MACE-MPA-0 (machine-learned potential) run on SrCaTi2O6 in Amm2 finished: volume = 12.2 Å³ per atom
GLLB-SC run on LiC in No. 71, -2.25% equibiaxial strain in (100) finished: hole mass (harmonic mean over directions) = 2.613 m_e
AM05 run on VCoSi in F-43m, +2% uniaxial strain along [001] finished: volume = 13.0 Å³ per atom [expt.: unstrained VCoSi (Pnma): volume 12.23 Å³/atom (293 K, diffraction)]
GFN1-xTB (tight binding) run on AlB3N4 in No. 115, (110) plane strained biaxially by +3%, remaining dimensions unchanged (remark: doubtful) finished: mean electron mass = 1.93 electron masses
HSEsol run on cubic perovskite BaTiO3, P = 4 GPa, Imma starting structure finished: calculated band gap = 3.27 eV [expt.: BaTiO3 (Pm-3m) at ambient pressure: band gap 3.41 eV (thermal gap from high-temperature equilibrium conductivity (above 600 C), conductivity minimum vs PO2)]
PBE run on InAgTi2O6 in No. 121 (remark: without LO-TO splitting) finished: top optical phonon = 765 cm⁻¹
MACE-MPA-0 (machine-learned potential) run on In3P2Sb in No. 119 finished: shear modulus (Hill average) = 22.49 GPa, Young's modulus (Hill average) = 59.50 GPa, elastic constant C11 = 90.45 GPa, elastic constant C12 = 32.09 GPa, elastic constant C13 = 45.86 GPa, elastic constant C33 = 74.71 GPa
PET-MAD-S 1.6 (machine-learned potential) run on CdF2 in No. 152 finished: energy relative to the P6222 structure = -171.8 meV/atom
CHGNet 0.3.0 (machine-learned potential) run on epsilon-FeSi-type NiSi, +1.2% equibiaxial strain in (001) finished: volume = 11.5 Å³ per atom [expt.: unstrained NiSi (Pnma): volume 12.09 Å³/atom (diffraction)]
r2SCAN run on AgNi2F7 in No. 15 finished: largest spin moment on one atom = 1.620 μB
LDA run on Al4Te2SeS in No. 156, at 0.5 gigapascals finished: calculated band gap = 0.67 eV
LDA run on Cu2In in No. 194, in the unit cell of Au2In finished: density of states within about 0.2 eV of the Fermi level = 0.309 states/eV per atom
PBEsol run on ZrSi in No. 194, -0.8% equibiaxial strain in (0001) (remark: doubtful: the k-mesh, or the interpolation on it, may be too coarse) finished: density of states within about 0.2 eV of the Fermi level = 0.391 states/eV per atom, mean Fermi velocity = 3.891 10⁵ m/s
PBEsol run on Heusler TaRu2Al in Fm-3m finished: energy of formation = -0.71 eV per atom
MACE-MPA-0 (machine-learned potential) run on Li2Fe3TeO8 in No. 186 finished: volume = 11.2 Å³ per atom
PBEsol run on CdZnF4 in No. 65, uniaxial strain ε = -3% along [100] finished: static permittivity = 8.9
PBEsol run on Ta3Nb3AsP5 in No. 8, uniaxial strain ε = -1.2% along [001] finished: longest distance from Nb to its first shell of neighbours = 2.577 Å, mean transverse strain = 0.403 %
PBE0@PBE run on Bi2STe2, freestanding sheet (remark: doubtful) finished: electron affinity = 4.63 eV
MACE-MPA-0 (machine-learned potential) run on TaNbO5 in No. 71 finished: volume = 14.3 Å³ per atom
GFN1-xTB (tight binding) run on WMoS2Se2 in No. 6, -1% equibiaxial strain in (001) finished: volume = 17.9 Å³ per atom
PET-MAD-S 1.6+D3(BJ) (machine-learned potential) run on Br2Cl3F3 in Cm, -2.4% uniaxial strain along [010] finished: energy relative to the unstrained cell = 0.739 meV/atom, uniaxial stress, positive in tension = -0.484 GPa
PBE run on Fe3Co2Ni in No. 65, -1.5% strain along [010], no Poisson relaxation finished: mean distance to the nearest neighbour = 2.438 Å, shortest distance from Co to its first shell of neighbours = 2.424 Å, longest distance from Co to its first shell of neighbours = 3.022 Å
PBE run on Hf3N2 in No. 160, (10-10) plane strained biaxially by +1.6%, remaining dimensions unchanged finished: mean distance to the nearest neighbour = 2.259 Å, shortest distance from N to its first shell of neighbours = 2.236 Å, longest distance from N to its first shell of neighbours = 2.351 Å
HSE06 run on 2H-WSe2 finished: calculated band gap = 1.47 eV [expt.: band gap 1.2 eV (2H, bulk, indirect)]
PBE run on GaAl5P6 in No. 156, in the unit cell of GaAl5As6 finished: calculated smallest direct gap = 1.473 eV
LDA run on Sn2S3Se in No. 156 finished: calculated smallest direct gap = 0.884 eV
PBEsol+D3(BJ) run on 2H-CuAlO2 in No. 194 finished: calculated band gap = 1.96 eV
PBEsol run on GeBrI, freestanding sheet (remark: doubtful) finished: electron affinity = 4.09 eV
SevenNet-l3i5 (machine-learned potential) run on InGa3Al2P6 in No. 6 (remark: without LO-TO splitting) finished: top optical phonon = 401 cm⁻¹
PBEsol run on Pd4SiGe in No. 187 finished: energy of formation = -0.50 eV per atom
LDA run on Sn3Si5 in No. 160 (remark: doubtful) finished: density of states within about 0.2 eV of the Fermi level = 0.023 states/eV per atom
GFN1-xTB (tight binding) run on Ga2PAs in No. 156 (remark: without LO-TO splitting) finished: top optical phonon = 301 cm⁻¹